DFT results

With r²SCAN, we obtain for SrRhPtGa₂ in #119 a V/N of 19 Å³ per atom. Calculations on GaWMoO₆ in #7 with r²SCAN+U shifted to the HSE06 gap yield a n∞ of 2.48, a clamped-ion dielectric permittivity ε(∞) of 6.15, a n(589 nm) of 2.70, a zero-frequency electronic birefringence Δn(0) of 0.078, a double refraction for 589 nm light of 0.168 and an optical absorption edge at 1 μm⁻¹ (direct transitions only) of 1.32 eV. Calculations on Tl2ZrW3O12 in R-3m with HSE06 yield a calculated band gap of 4.0 eV. With r²SCAN, we obtain for La₃Rh₃Zn in #63 a ρ × λ (worst axis) of 38.4 ×10⁻¹⁶ Ω m². As measured, C24H16Cl2Cu2N2O2 (P-1) has a volume of 10.39 Å³/atom (293 K, diffraction). Calculations on C₂₄H₁₆Cl₂Cu₂N₂O₂ in #2 with r²SCAN+rVV10 yield a V/N of 10 Å³ per atom. Calculations on Sc3Rh2Ge4 in C2/m with r²SCAN yield a closest Rh–Ge contact distance of 2.40 Å and a closest Sc–Ge contact distance of 2.77 Å. With r²SCAN shifted to the HSE06 gap, we obtain for Ag₃PtF₇ in #8 a n∞ of 1.87, a clamped-ion dielectric permittivity ε(∞) of 3.48, a n(589 nm) of 1.94, a zero-frequency electronic birefringence Δn(0) of 0.051, a double refraction for 589 nm light of 0.076 and an Abbe number Vd of 13. Calculations on Sr₂MgZn₇ in #115 with r²SCAN yield a ⟨q_Bader⟩(Sr) of 1.36 e, a ⟨q_Bader⟩(Mg) of 1.35 e and a ⟨q_Bader⟩(Zn) of -0.58 e. Calculations on Lu2MoO6 in C2/c with r²SCAN yield a ⟨q_Bader⟩(Lu) of 2.25 e, a ⟨q_Bader⟩(Mo) of 2.80 e and a ⟨q_Bader⟩(O) of -1.22 e. Calculations on Cs2PdHg2H4 in I4/mmm with HSE06 yield a calculated band gap of 0.8 eV. With r²SCAN+U, we obtain for Na2CoU2(C2O4)6·4H2O in P-1 a second-order elastic constant C44 of 19.0 GPa, a second-order elastic constant C55 of 13.4 GPa, a second-order elastic constant C66 of 13.6 GPa, a second-order elastic constant C14 of 0.2 GPa, a second-order elastic constant C15 of -1.8 GPa and a second-order elastic constant C16 of -3.6 GPa. Calculations on Nd₃IrO₇ in #6 with r²SCAN shifted to the HSE06 gap yield a n∞ of 2.39, a clamped-ion dielectric permittivity ε(∞) of 5.69, a n(589 nm) of 2.48, a zero-frequency electronic birefringence Δn(0) of 0.150, a double refraction for 589 nm light of 0.209 and an optical absorption edge at 1 μm⁻¹ (direct transitions only) of 1.45 eV. Experiment gives Dy2CdS4 (Fd-3m) a band gap of 2.5 eV (spinel, another study gives 1.20 eV). With HSE06, we obtain for spinel Dy₂CdS₄ (remark: 4f levels left out) a calculated band gap of 2.0 eV. With HSE06, we obtain for NaMg₃(HAsO₄)₂(AsO₄) in #15 a calculated band gap of 5.7 eV. Calculations on Hg₂VO₃(PO₄) in #8 with r²SCAN yield an E above hull of 13 meV/atom, a cohesive energy per atom of 4.36 eV/atom, a ρ of 6.47 g/cc and a formation energy with SOC of -1.725 eV/atom. Calculations on C₁₀H₈CuN₂O₆V₂ in #2 with HSE06 yield a calculated band gap of 3.4 eV. With r²SCAN, we obtain for Y₃AlN in #63 a ⟨q_Bader⟩(Y) of 1.39 e, a ⟨q_Bader⟩(Al) of -2.11 e and a ⟨q_Bader⟩(N) of -2.05 e. Calculations on Ag2GaSnTe4 in Fmm2 with r²SCAN+rVV10 yield a DOS at the Fermi level (SOC included) of 0.24 per eV per atom. Calculations on MgCoSnF₆ in #149 with r²SCAN+U yield a paramagnetic Curie–Weiss temperature of -1.7 K. Calculations on Cs₃La₂NpTe₆ in #12 with r²SCAN+rVV10 yield an electron density-of-states effective mass of 0.89 mₑ, an effective conduction band density of states (300 K) of 2.1e+19 per cm³, a CB1–CB2 separation within the CBM spin channel of 0.12 eV, a separation between Ec↑ and Ec↓ of 0.11 eV, an effective mass of holes of 1.7 mₑ and a hole density-of-states effective mass of 0.95 mₑ. With r²SCAN, we obtain for ScAuGa in #189 a wavelength of the dip in R(λ) of 460 nm and a reflectance at the dip of 50 %. Calculations on CaBiCuSe3 in P21/m with r²SCAN shifted to the HSE06 gap with spin–orbit coupling yield a n∞ of 3.22, a clamped-ion dielectric permittivity ε(∞) of 10.4, a n(589 nm) of 3.94, a zero-frequency electronic birefringence Δn(0) of 0.148, a double refraction for 589 nm light of 0.372 and an optical absorption edge at 1 μm⁻¹ (direct transitions only) of 1.38 eV. Calculations on C₉H₁₂OS₅ in #2 with r²SCAN+rVV10 shifted to the HSE06 gap yield a n∞ of 1.95, a clamped-ion dielectric permittivity ε(∞) of 3.80, a n(589 nm) of 2.04, a zero-frequency electronic birefringence Δn(0) of 0.330, a double refraction for 589 nm light of 0.462 and an Abbe number Vd of 10. With r²SCAN, we obtain for Sr3Mo2N6 in Imm2 an effective mass of electrons of 0.65 mₑ.